DFT results

Compound  Symmetry  Functional  Volume [A^3/atom]  experiment
PbSnCs₂I₆  No. 31  DFT (PBE)  47.9  -
Zn₅S₄Se  No. 160  PET-OMat-S (machine-learned potential)  20.9  -
InTi₂N₃  No. 164  DFT (PBEsol)  10.4  -
rubidium nickel chloride  No. 194  DFT (PBE)  26.2  volume = 24.74 Å³/atom (diffraction)